α-cristobalite-like CO$_{2}$(100), 6.1 Å thin film
functional: DFT-PBE
E$_{vac}$ − E$_{CBM}$: 4.5 eV

monoclinic SnPtSe$_{4}$ (space group P2$_{1}$/m, monoclinic), 2D form, 1L
functional: HSE06@PBE
E$_{vac}$ − E$_{CBM}$: 4.2 eV

orthorhombic TaVTi$_{2}$O$_{8}$ (space group Immm, orthorhombic)
functional: DFT-PBE
net spin moment: 0.2 Bohr magnetons per atom

trigonal In$_{3}$SbBi$_{2}$ (space group P3m1, trigonal)
functional: DFT-PBEsol
a: 4.705 Å
lattice parameter c: 11.53 Å

Sb2SSeTe (space group R3m), 2D sheet, 1-layer
functional: PBE+D3(BJ)
computed E$_{g}$^dir: 1.080 eV

parkerite-type Rh$_{3}$Bi$_{2}$S$_{2}$, substitutional tin on the bismuth site (site 1 of 2), with 25% tin
functional: vdW-DF
near-Fermi-level density of states (DOS, window half-width ≈ 0.4 eV): 0.569 states/eV per atom

tetragonal GaAlSb$_{2}$ (space group P$\bar{4}$m2, tetragonal), substitutional sulfur on the antimony site, on 1 of 16 sublattice sites
functional: DFT-PBE
a: 4.387 Å
lattice parameter c: 6.206 Å
average bond length at the dopant site (4 nearest neighbors): 2.560 Å
change in average atomic volume: -0.892 %

MnFe2Co (space group P3m1), (11-20) surface, 3.7 Å film
functional: DFT-PBEsol
remark: doubtful
computed band-gap energy: 0.0 eV

HfTa2Si9C12 (space group P31m)
functional: PET-OMat-S (machine-learned potential)
ΔE$_{f}$: -0.1 eV per atom

tetragonal PbO, 2D form, number of layers: 4
functional: RPBE
ionization energy: 3.8 eV

orthorhombic TiNbSi$_{2}$(100) (space group Immm, orthorhombic), 3.6 Å thin film
functional: PW91
vacuum work function: 3.3 eV

rhombohedral CoNiTi$_{2}$O$_{6}$ (space group R3, rhombohedral), substitutional iron on the cobalt site, on 1 of 4 sublattice sites
functional: DFT-PBE
ΔE$_{sub}$: -0.6 eV

triclinic Si$_{3}$GeS$_{4}$Se$_{4}$ (space group P1, triclinic)
functional: DFT (LDA)
computed band-gap energy: 1.6 eV

ordered CsIn0.5Al0.5Br2Cl (space group I4/mmm), (100) surface, 7.9 Å slab
functional: HSE06@PBE
remark: doubtful: the cells may differ in a second way, such as a distortion that only some of them made, so their differences needn't come from the stated change
computed band-gap energy: 4.2 eV

tetragonal Cd$_{2}$ZnSSe$_{2}$ (space group I$\bar{4}$m2, tetragonal)
functional: DFT-PBE
computed largest eigenvalue gap in the neighborhood of the Fermi level: 0.766 eV
computed E$_{LUMO}$ − E$_{HOMO}$: 0.766 eV

TiO, (11-20) film, about 8 Å thick, with Co for the outermost Ti
functional: DFT-PBEsol
average nearest-neighbor distance ⟨d$_{NN}$⟩: 2.048 Å
height difference Δz between the highest and lowest atoms: 6.804 Å
nearest-neighbour distance from a substitution site to the rest of the slab: 1.992 Å

tetragonal Ba$_{2}$Mg$_{4}$Pb$_{3}$Sb (space group P$\bar{4}$m2, tetragonal)
functional: vdW-DF-C09
remark: doubtful: it includes the strain energy of another functional's geometry
ΔE$_{f}$: -0.5 eV per atom

rhombohedral Mg$_{3}$ZnSe$_{4}$(11$\bar{2}$0) (space group R$\bar{3}$m, rhombohedral), 7.6 Å thin film
functional: PBE+D3(BJ)
ionization energy: 5.0 eV

rhombohedral Hf$_{8}$C$_{5}$ (space group R$\bar{3}$m, rhombohedral), neutral hydrogen at an interstitial site, simulation box of 26 atoms
functional: DFT (r2SCAN)
remark: doubtful: the average over energy may be far from the value at the Fermi level itself, and can even change the other way
near-Fermi-level density of states (DOS, window half-width ≈ 0.4 eV): 0.344 states/eV per atom

wolframite-type MnMoO$_{4}$, substitutional vanadium on the molybdenum site, on 1 of 4 sublattice sites
functional: mBJ
remark: doubtful
total magnetic moment per cell: 0.307 Bohr magnetons
highest spin moment of any atom: 3.913 Bohr magnetons

HfMoN2 (space group P-6m2), (11-20) surface, 3.6 Å film
functional: DFT-PBEsol
near-Fermi-level density of states (DOS, window half-width ≈ 0.2 eV): 0.661 states/eV per atom

zabuyelite (Li$_{2}$CO$_{3}$) (space group C2/c, monoclinic), (001) facet, 8.7 Å thin film
functional: RPBE
computed E$_{g}$^dir: 5.001 eV
measured: bulk Li2CO3 (C2/c): optical gap = 7.5 eV (roughly, between 7.1 and 7.6 eV by the onset's assumed shape, at 295 K, by reflection electron energy loss spectroscopy)

Mn2ZrSnO6 (space group R3)
functional: PET-OMat-S (machine-learned potential)
remark: not the ground state
transverse acoustic velocity v$_{T}$ in polycrystalline form: 3.569 km s⁻¹
Θ$_{D}$ (elastic): 512.8 K

wurtzite BP (space group P63mc)
functional: DFT (LDA)
computed band-gap energy: 0.8 eV
measured: BP (F-43m): band gap = 2.0 eV (300 K)

Sc4SeTeS4, sheet
functional: DFT (r2SCAN)
remark: doubtful: it includes the strain energy of another functional's geometry
mixing energy relative to isostructural Sc$_{4}$SeTe$_{5}$ and Sc$_{4}$SeS$_{5}$ sheets: 45.74 meV atom⁻¹

MoN (space group P63/mmc), (10-10) surface, 9.8 Å film
functional: BLYP
vacuum work function: 4.3 eV
measured: MoN (phase not stated): work function = 5.33 eV (capacitor top electrode material)

tetragonal Cd$_{3}$F$_{2}$Br$_{4}$(100) (space group I4/mmm, tetragonal), 12.2 Å thin film
functional: DFT-PBE
average nearest-neighbor distance ⟨d$_{NN}$⟩: 2.443 Å
slab thickness d between the centres of the outermost atoms: 11.93 Å
shortest interatomic distance: 2.076 Å

HfGe2SiO8 (space group Pmmm)
functional: hybrid DFT (HSE06)
computed largest eigenvalue gap in the neighborhood of the Fermi level: 3.254 eV
computed E$_{LUMO}$ − E$_{HOMO}$: 3.254 eV

trigonal LiAg$_{2}$ (space group P$\bar{3}$m1, trigonal)
functional: DFT-PBE
a: 2.906 Å
lattice parameter c: 6.953 Å

tetragonal CuAl(110) (space group P4/mmm, tetragonal), 4.1 Å thin film
functional: DFT-PBE
surface energy per unit area: 1.1 J m⁻²

Rh2As (space group Fm-3m), neutral Rh-on-As antisite, 24-atom cell, As-rich
functional: DFT (r2SCAN)
remark: doubtful
E$_{form}$: 4.9 eV

tetragonal GaAl$_{2}$As$_{3}$ (space group I$\bar{4}$m2, tetragonal)
functional: DFT-PBEsol
ΔE$_{f}$: -0.4 eV per atom